Calculated properties

* BaGdGe [Pnma]: PBE+U V/N 32 Å^3/atom
* Si4GeSn3 [R3m], +1.6% biaxial strain in the (0001) plane, other dimensions held: PBEsol mean NN distance 2.511 Å, smallest first-neighbour distance of silicon 2.362 Å, longest Si–neighbour distance in the first coordination sphere 2.601 Å
* ScGe2SbS5 [P3m1, trigonal]: LDA harmonic mean of the directional hole effective masses 0.514 m_e
* Ti3HfCN3 [R3m, rhombohedral], +4.5% equibiaxial strain in (0001), other strain components zero: r2SCAN mean NN distance 2.208 Å, smallest first-neighbour distance of nitrogen 2.170 Å, longest N–neighbour distance in the first coordination sphere 2.309 Å
* CuSnO2 [P4mm, tetragonal]: rev-vdW-DF2 D(E) averaged from about 0.2 eV below to about 0.2 eV above E_F 0.356 states/eV per atom
* ordered Sn0.125Ge0.125Si0.75 [R3m, rhombohedral], at 3 GPa: PET-MAD-S 1.6 (machine-learned potential) V/N 21 Å^3/atom
* Ta3VO10 [Amm2, orthorhombic], -0.8% biaxial strain parallel to (001): PBEsol V/N 16 Å^3/atom
* InScO3 [P63/mmc, hexagonal]: PBEsol (remark: without LO-TO splitting) highest Γ-point phonon frequency 634 cm⁻¹
* HfVN2 [P4/mmm], on the lattice of HfNbN2: PBEsol magnetic moment 0.3 Bohr magnetons per atom
* SnZrSi2O8 [P3m1, trigonal]: PBEsol (remark: doubtful) harmonic mean of the directional hole effective masses 2.214 m_e
* cadmium selenide [P3121, trigonal]: LDA (remark: doubtful: the gap is so narrow that the bands may be crossed or inverted) calculated band gap 0.1 eV; vs experimental value: CdSe (phase not stated): band gap 1.7 eV (bulk macrocrystals)
* ZrSnO4 [P-4m2, tetragonal]: PBE (remark: without LO-TO splitting) highest Γ-point phonon frequency 646 cm⁻¹
* yttrium trihydride [Pm-3m, cubic]: PET-OMat-S (machine-learned potential) K_0 37 GPa; vs experimental value: YH3 (P-3c1): bulk modulus 77.5 GPa
* wurtzite zinc telluride: LDA elastic stiffness constant C33 110.5 GPa, elastic stiffness constant C44 20.79 GPa, Poisson's ratio (Hill) 0.303, speed of sound (longitudinal, polycrystalline) 3.902 km/s, v_t (polycrystal) 2.073 km/s, elastic Debye temperature θ_D 229.9 K; vs experimental value: ZnTe (F-43m): Poisson's ratio 0.3, longitudinal speed of sound 3.8 km/s (298 K), Debye temperature 223.2 K (0 K value from elastic constants)
* GeSb2Te4, sheet: WC electron affinity 4.1 eV
* CrGa4 [Im-3m, cubic]: PBE D(E) averaged from about 0.4 eV below to about 0.4 eV above E_F 0.140 states/eV per atom
* Ti3MoAl8 [Imm2]: MACE-MPA-0 (machine-learned potential) minimum optical phonon frequency ω_min at the Γ point (imaginary modes negative) 101.7 cm⁻¹
* HfFe6Ge6 [P6/mmm, hexagonal], ferromagnetic: PBEsol D(E) averaged from about 0.4 eV below to about 0.4 eV above E_F 0.920 states/eV per atom, spin polarization near the Fermi level -39.28 %, maximum atom-resolved spin moment 1.333 Bohr magnetons; vs experimental value: HfFe6Ge6 (P6/mmm): ordered moment 1.9 μB (for Fe, at a low temperature, by neutron diffraction, on a powder)
* HfSiC2 [P3m1]: PW91 (remark: doubtful: it includes the strain energy of another functional's geometry) enthalpy of formation -0.1 eV atom⁻¹
* In2GaAsSb2 [Pmn21, orthorhombic]: PET-OMat-S (machine-learned potential) isotropic shear modulus μ (Hill approximation) 23.05 GPa, polycrystalline Young's modulus (Hill) 58.58 GPa, Poisson's ratio (Hill) 0.271, estimated Vickers hardness (empirical correlation) 3.480 GPa, speed of sound (longitudinal, polycrystalline) 3.699 km/s, v_t (polycrystal) 2.074 km/s
* ReWS4 [P-6m2, hexagonal]: r2SCAN+rVV10 D(E) averaged from about 0.2 eV below to about 0.2 eV above E_F 0.577 states/eV per atom
* Sr2NbTiO6 [P4/mmm, tetragonal], uniaxial [001] strain of +2%: r2SCAN+SOC D(E) averaged from about 0.2 eV below to about 0.2 eV above E_F 0.208 states/eV per atom
* MgCd2ZnSe4 [Amm2, orthorhombic]: r2SCAN cell length a 4.213 Å, lattice parameter b 8.439 Å, unit cell dimension c 11.96 Å, ρ 4.925 g/cm^3, mean NN distance 2.535 Å
* W3Ag2 [Fmmm], +2.4% biaxial strain in the (100) plane: PBEsol longest Ag–neighbour distance in the first coordination sphere 3.323 Å, out-of-plane strain normal to (100) -2.358 %
* TiCo [Pm-3m], -0.75% biaxial strain in the (001) plane: MEAM (force field) (remark: without LO-TO splitting) highest Γ-point phonon frequency 309 cm⁻¹
* CuInIr4O8 [F-43m, cubic]: MACE-MPA-0 (machine-learned potential) minimum optical phonon frequency ω_min at the Γ point (imaginary modes negative) 85.04 cm⁻¹
* Cu2O [Pn-3m], +1% biaxial strain in the (111) plane: rigid-ion Morse (force field) strain energy 0.835 meV atom⁻¹, mean in-plane normal stress in the tension-positive convention 1.073 GPa
* Hf2Zr2SnSe10 [R-3m]: PBEsol ρ 6.985 g/cm^3, mean NN distance 2.695 Å, cell length a 4.870 Å, unit cell dimension c 50.27 Å, mean Se-site bond distance (CN = 4) 2.838 Å
* Li6NBi [P-6m2, hexagonal]: PBEsol D(E) averaged from about 0.2 eV below to about 0.2 eV above E_F 0.053 states/eV per atom
* W2MoSi6 [C222, orthorhombic], +1.5% biaxial strain parallel to (001): HSEsol calculated minimum direct band gap 0.848 eV
* Sc2GaAlO6 [Cm]: PBE ρ 4.113 g/cm^3, mean NN distance 1.913 Å, cell length a 12.26 Å, lattice parameter b 3.205 Å, unit cell dimension c 5.842 Å, lattice parameter β (conventional cell) 95.96 degrees
* Cu2InAlO4 [P-3m1, trigonal], -0.8% biaxial strain parallel to (0001): PBE average electron effective mass 0.53 m_e